Calculations on ScGaO3 in R32 with r2SCAN yield a volume of 10.8 Å³ per atom. Calculations on 1T-PtS2 in P-3m1 with optB88-vdW yield a volume of 18.8 Å³ per atom. In the lab, it shows a volume of 18.26 Å³/atom (diffraction). Calculations on 2H-WSSe with r2SCAN+D3(BJ)-ATM yield a volume of 19.4 Å³ per atom. With MACE-MPA-0 (machine-learned potential), we obtain for Na2CdSn in P63/mmc a volume of 27.6 Å³ per atom. As measured, it has a volume of 27.25 Å³/atom (diffraction).